Simulation summary

We ran PBEsol on tetragonal Pb4FeRuTa2O12 (space group #139) (-3% uniaxial strain along [100], other dimensions held) and found that its net moment is 0.30 μB per atom. When tetragonal NaMnBi (space group #129) (-0.75% biaxial strain in the (110) plane) is calculated with LDA, the net moment is 0.00 μB per atom. We ran HSE06 on a 2D sheet of CoPtBr4 and found that its net moment is 0.83 μB per atom. We ran PBEsol on TbYNi4 (space group F-43m) and found that its net moment is 1.00 μB per atom. We ran PBE on orthorhombic CrTaS4 (space group #65) (-0.75% uniaxial strain along [010]) and found that its net moment is 0.45 μB per atom. When TiBiSc2O6 (space group R32) (at 4 GPa) is calculated with AM05+U, the net moment is 0.08 μB per atom. When tetragonal FeIr6Au (space group #123) is calculated with SCAN, the net moment is 0.46 μB per atom. We ran LDA on trigonal PtReS3Se (space group #156) and found that its net moment is 0.00 μB per atom. When hexagonal Cr2Ru3Si (space group #194) is calculated with PBE, the net moment is 0.00 μB per atom. We ran PBEsol on MnCoPd3Ni3 (space group P-4m2) (+3% biaxial strain in the (100) plane, other dimensions held) and found that its net moment is 1.08 μB per atom. We ran PBEsol on CsCl-type CoSi (space group #221) and found that its net moment is 0.26 μB per atom. When La2RuMnO6 (space group Fm-3m) is calculated with HSE06, the net moment is 0.33 μB per atom. We ran PBEsol on cubic HfCoSi (space group #216) (-2.25% biaxial strain in the (110) plane) and found that its net moment is 0.19 μB per atom. When monoclinic MnFe2 (space group #12) (+2.4% uniaxial strain along [001]) is calculated with PBE, the net moment is 0.00 μB per atom. When trigonal AgCrTe2 (space group #164) is calculated with AM05, the net moment is 0.78 μB per atom. We ran RPBE on monoclinic La2RuAlO6 (space group #12) and found that its net moment is 0.10 μB per atom. In the lab, Ni3Fe (Pm-3m) shows a saturation moment per atom of 1.183 μB (magnetic induction). When Ni3Fe (space group P-6m2) is calculated with WC, the net moment is 1.09 μB per atom. When monoclinic FeZn3Ge2O8 (space group #14) is calculated with PBE+U, the net moment is 0.29 μB per atom. When RuFe6 (space group C2/m) (+3% uniaxial strain along [010]) is calculated with PBE, the net moment is 2.09 μB per atom. We ran LDA on tetragonal Ru2Co2Cu3Al7 (space group #99) and found that its net moment is 0.00 μB per atom. We ran PBE on orthorhombic Cd2MnSn2 (space group #74) and found that its net moment is 0.00 μB per atom. When KLaRu2Se6 (space group P4/mmm) is calculated with PBE (remark: doubtful), the net moment is 0.24 μB per atom. We ran PBE on tetragonal Cs3CoBr5 (space group #140) (+2% biaxial strain in the (001) plane, other dimensions held) and found that its net moment is 0.33 μB per atom. Experimentally, Fe0.5Pd0.5 (alloy, Fm-3m) has a saturation moment per atom of 1.586 μB. We ran PBEsol on rhombohedral FePd (space group #166) and found that its net moment is 1.60 μB per atom.